Calculations on hexagonal Zr$_{2}$GeTe (space group P6$_{3}$/mmc, #194) with DFT (r2SCAN) yield a volume of 22.7 Å³/atom.
With r2SCAN+rVV10, we obtain for rhombohedral tristrontium diarsenate (Sr$_{3}$(AsO$_{4}$)$_{2}$) (space group R$\bar{3}$m, #166) a volume of 13.7 Å³/atom.
Calculations on SrBiO3 (space group P21/c) with r2SCAN+rVV10 yield a volume of 15.3 Å³/atom. In experiments on SrBiO3 (P21/c), the volume is 15.38 Å³/atom (diffraction).
With DFT (r2SCAN), we obtain for tetragonal MgHgSi$_{2}$P$_{4}$ (space group I$\bar{4}$, #82) a volume of 21.0 Å³/atom.
Calculations on Pd3Pb2Te2 (space group Pmmn) with DFT (r2SCAN) yield a volume of 24.5 Å³/atom. Experimentally, it has a volume of 23.04 Å³/atom (diffraction).
Calculations on orthorhombic tetraindium triselenide (In$_{4}$Se$_{3}$) (space group Pnnm, #58) with DFT (PBEsol) yield a volume of 27.0 Å³/atom.
Calculations on orthorhombic Ba$_{2}$Ta$_{2}$O$_{7}$ (space group Cmcm, #63) with r2SCAN+rVV10 yield a volume of 14.5 Å³/atom.
Calculations on monoclinic NaYMnWO$_{6}$ (space group P2$_{1}$, #4) with r2SCAN+U yield a volume of 11.9 Å³/atom.
With DFT (r2SCAN), we obtain for jadeite (NaAlSi$_{2}$O$_{6}$) a volume of 10.1 Å³/atom. In the lab, it shows a volume of 10.04 Å³/atom (204 K, diffraction).
Calculations on cubic LiTCB (LiBC$_{4}$N$_{4}$) (space group P$\bar{4}$3m, #215) with r2SCAN+rVV10 yield a volume of 16.3 Å³/atom.
With hybrid DFT (HSE06), we obtain for tetragonal KAlTe$_{2}$ (space group I4/mcm, #140) a volume of 32.9 Å³/atom.
With r2SCAN+rVV10, we obtain for La5GeTe4 (space group I4/m) a volume of 33.3 Å³/atom.
Calculations on monoclinic Bi$_{5}$Se$_{5}$S$_{2}$ (space group C2/m, #12) with r2SCAN+rVV10 yield a volume of 28.0 Å³/atom.
Calculations on hexagonal ZnTi$_{2}$VN$_{2}$ (space group P6$_{3}$/mmc, #194) with DFT (PBEsol) yield a volume of 11.3 Å³/atom.
Calculations on triclinic Sr$_{5}$W$_{2}$N$_{7}$ (space group P$\bar{1}$, #2) with DFT (r2SCAN) yield a volume of 18.1 Å³/atom.
With DFT (r2SCAN), we obtain for hexagonal HfMn$_{2}$ (space group P6$_{3}$/mmc, #194) a volume of 15.8 Å³/atom. As measured, HfMn2 (P63/mmc) has a volume of 14.79 Å³/atom (diffraction).